Calculated properties

triclinic C14H10F3NO (space group P-1) | r2SCAN+rVV10 shifted to the HSE06 gap | direct-transition absorption onset at α = 1 × 10⁴ cm⁻¹ 3.95 eV | calculated E_onset − Eg 0.10 eV | direct-transition absorption onset at α = 10 × 10⁴ cm⁻¹ 3.96 eV | optical absorption coefficient for vertical transitions at a wavelength of 589 nm 0.00 per μm | η_max of an ideal 0.5 μm thick solar cell (direct transitions only) 0.0 %
Tb2ZrSe5 (space group Pnma) | r2SCAN | hole effective mass along c 0.40 m0 | m*h,b 0.70 m0 | hole mass along the a-axis 0.81 m0
hexagonal ZrCo2Ga3 (space group P6/mmm) | r2SCAN | shear modulus μ 90.4 GPa | elastic modulus (E) 226 GPa | Poisson ratio 0.25 | mass per unit volume 8.10 g/cc | hydrostatic bulk modulus 150 GPa | A^U 0.16
orthorhombic LaZn (space group Pnma) | r2SCAN | volume 26 A^3/atom [measured: LaZn (Pm-3m): volume = 26.37 Å³/atom (diffraction)]
monoclinic Rb3AmP2S8 (space group P21) | r2SCAN+rVV10 | number of electrons in occupied 4p states per Rb atom 6.0 | normalized first moment of the occupied Rb 4p projected density of states about the VBM -10.34 eV | number of electrons in occupied 6d states per Am atom 1.9 | number of electrons in occupied 5f states per Am atom 6.3 | normalized first moment of the occupied Am 5f projected density of states about the VBM -0.81 eV | number of electrons in occupied 3p states per P atom 2.8
TlCdIBr2 (space group P21/m) | r2SCAN+rVV10 | energy above the convex hull 58 meV atom⁻¹ | cohesive energy per atom 2.49 eV atom⁻¹ | mass per unit volume 5.78 g/cc | formation energy E_f calculated with spin–orbit coupling (SOC) -0.831 eV atom⁻¹
orthorhombic AcSnH (space group Cmcm) | r2SCAN | Ac-6d N(EF) per eV per Ac atom 0.37 | Ac-5f N(EF) per eV per Ac atom 0.056 | Sn-5s N(EF) per eV per Sn atom 0.019 | Sn-5p N(EF) per eV per Sn atom 0.15 | H-1s N(EF) per eV per H atom 0.009
K3La3HfS8 (space group R-3m) | r2SCAN+rVV10 | me* 0.73 m0
tetragonal Ra2VSi2O8 (space group P4bm) | r2SCAN+U | energy above the convex hull 0.0 meV atom⁻¹ | mass per unit volume 5.78 g/cc | formation energy E_f calculated with spin–orbit coupling (SOC) -3.123 eV atom⁻¹
triclinic AgGeH2F8 (space group P-1) | r2SCAN+rVV10 | effective hole mass along a direction tilted 4° from the c axis 5.2 m0 | hole effective mass at 8 degrees from the crystallographic a direction 21 m0
tetragonal ScTiCu4ZnAl (space group P4/mmm) | r2SCAN | ωp 4.28 eV | Fermi velocity vF (rms) 4.82 ×10⁵ m/s | ρλ 14.1 ×10⁻¹⁶ Ω m² | lowest Drude plasma frequency 4.28 eV | maximum plasma energy ħω_p 4.29 eV | resistivity–mean free path product along the best axis 13.2 ×10⁻¹⁶ Ω m²
rhombohedral RbNaTlBi (space group R3m) | r2SCAN+rVV10 | calculated energy band gap 0.6 eV